## orthorhombic Cs$_2$Se$_2$ in Pbam
hybrid DFT (HSE06) results
theoretical energy gap: 2.3 eV

## cubic GaCo$_2$Nb$_3$ in Fd$\bar{3}$m
DFT (r2SCAN) results
net magnetization: 0.5 Bohr magnetons per atom

## CuNi2(PO4)2 in P-1
r2SCAN+U results
largest atomic magnetic moment: 1.71 μB
magnetic polarization J: 0.00 T
E(lowest non-FM order) − E(FM): -12 meV per magnetic atom

## monoclinic AlLi$_5$S$_4$ in P2$_1$/m
TASK results
theoretical energy gap: 5.4 eV

## tetragonal BiPt$_3$Y$_3$Sb$_2$ in I$\bar{4}$m2
DFT (PBE) results
V/N: 25 Å^3/atom

## MgAs2O6 in P-31m
DFT (r2SCAN) results
E$_{form}$: -1.8 eV atom⁻¹

## KNbWO6 in Cm
DFT (r2SCAN) results
theoretical energy gap: 1.3 eV

## orthorhombic Mg$_3$TeS$_2$ in Cmc2$_1$
r2SCAN+rVV10 results
V/N: 26 Å^3/atom

## tetragonal Mn$_2$RbAsPo in P4/nmm
DFT (r2SCAN) results
net magnetization: 0.0 Bohr magnetons per atom

## triclinic Th$_5$Y$_2$O$_{13}$ in P1, compare: mixture
DFT-LDA results
volume V calculated within the local density approximation (LDA): 14.34 Å^3/atom
LDA formation energy: -4.114 eV atom⁻¹

## FeGaO2F2 in I41md
r2SCAN+U results
E$_{form}$: -2.2 eV atom⁻¹

## LiMnAs in P-62m
DFT (r2SCAN) results
E$_{form}$: -0.6 eV atom⁻¹

## LaRu3Be2 in P6/mmm
DFT (r2SCAN) results
E$_{form}$: -0.2 eV atom⁻¹

## MgMnRh2 in Fm-3m
a learned potential, on a structure that the potential relaxed and DFT didn't results
mean atomic volume of the structure optimised with a machine-learned potential and not with DFT: 14.12 Å^3/atom
MLIP formation energy (MLIP-relaxed structure, no DFT relaxation): -0.396 eV atom⁻¹
MLIP energy above competing phases (MLIP-relaxed structure, no DFT relaxation): 18 meV atom⁻¹

## monoclinic Fe$_2$Ag$_2$TeSe$_3$ in C2
hybrid DFT (HSE06) results
theoretical energy gap: 1.5 eV

## monoclinic Cu$_2$SeS$_4$ in C2
DFT (PBE) results
V/N: 31 Å^3/atom

## tetragonal Fe$_2$CoO$_2$F$_4$ in P4$_2$/mnm
DFT (r2SCAN) results
remark: the magnetic order is undecided
net magnetization: 0.0 Bohr magnetons per atom

## monoclinic AuKI$_3$ in P2$_1$/c
r2SCAN+rVV10 results
V/N: 39 Å^3/atom
measured: volume = 39.01 Å³/atom (diffraction)

## La4Co3O10 in I4/mmm
DFT (r2SCAN) results
remark: the magnetic order is undecided
largest atomic magnetic moment: 2.03 μB
magnetic polarization J: 0.00 T
abs((N_↑ − N_↓)/(N_↑ + N_↓)) at E$_F$: 0.0 %
E(lowest non-FM order) − E(FM): -2 meV per magnetic atom

## GdFeO3-type MnBiO$_3$
DFT (r2SCAN) results
V/N: 12 Å^3/atom

## monoclinic In$_2$Pt$_4$Eu$_3$ in C2/c
DFT (PBE) results
largest atomic magnetic moment: 6.68 μB
magnetic polarization J: 1.16 T
abs((N_↑ − N_↓)/(N_↑ + N_↓)) at E$_F$: 55 %
E(lowest non-FM order) − E(FM): 4 meV per magnetic atom

## NiMnO(PO4) in C2/c
hybrid DFT (HSE06) results
theoretical energy gap: 2.4 eV

## cubic Co$_2$NbHf in Fm$\bar{3}$m
DFT (r2SCAN) results
largest atomic magnetic moment: 1.55 μB
magnetic polarization J: 0.59 T
abs((N_↑ − N_↓)/(N_↑ + N_↓)) at E$_F$: 79 %
E(lowest non-FM order) − E(FM): 11.5 meV per magnetic atom

## LiFe3C in Pm-3m
DFT (PBE) results
V/N: 11 Å^3/atom

## tetragonal PrRbTe$_4$ in P4/nbm
DFT (PBE) results
remark: 4f moments left out
net magnetization: 0.0 Bohr magnetons per atom

## hexagonal Rh$_2$SF in P$\bar{6}$m2
DFT (PBE) results
bulk modulus: 116 GPa

## AuCd in Cmcm
DFT (r2SCAN) results
E$_{form}$: -0.2 eV atom⁻¹
measured: AuCd (phase not stated): formation enthalpy = -9.28 kcal/mol (298.15 K)

## orthorhombic NbCuK$_2$Se$_4$ in Fddd
DFT (PBE) results
V/N: 30 Å^3/atom

## monoclinic Mo$_2$FeMgO$_8$ in P2
r2SCAN+U results
largest atomic magnetic moment: 3.46 μB
magnetic polarization J: 0.00 T
E(lowest non-FM order) − E(FM): -2 meV per magnetic atom

## BaSrPdH4 in Pnma
DFT (r2SCAN) results
optical dielectric constant calculated with r2SCAN: 6.22

## tetragonal RuBaKH$_7$ in P$\bar{4}$2$_1$m
the learned potential PET-MAD, at its own relaxed structure and not DFT's results
volume V from ML-potential-only geometry optimization: 13.97 Å^3/atom
MLIP formation energy of the MLIP-relaxed structure: -0.467 eV atom⁻¹
ML-predicted energy above hull at the ML-relaxed geometry: -31 meV atom⁻¹

## Cs4Sb2S5 in C2
a learned potential, Reuss's bound at 300 K, on a structure that the potential relaxed and DFT didn't results
Reuss bulk modulus at 300 K from a machine-learning interatomic potential: 13.7 GPa